Simulation summary

Crystal, Space group, System, Theory, Lattice parameter along the a axis [Å], Cell length b [Å], c lattice constant [Å], Density ρ [g/cm^3], Mean nearest-neighbour (NN) spacing [Å], Shortest bond length from S to its first coordination sphere [Å], measured
orthorhombic Ag3PS4, #31, +0.5% biaxial strain in the (100) plane, r2SCAN meta-GGA, 7.594, 6.944, 6.543, 4.648, 2.238, 2.048, "Ag3PS4 (Pmn21): a = 7.638, b = 6.853, c = 6.498 Å (single crystal, 296 K, single-crystal XRD, on the paper's own axes)"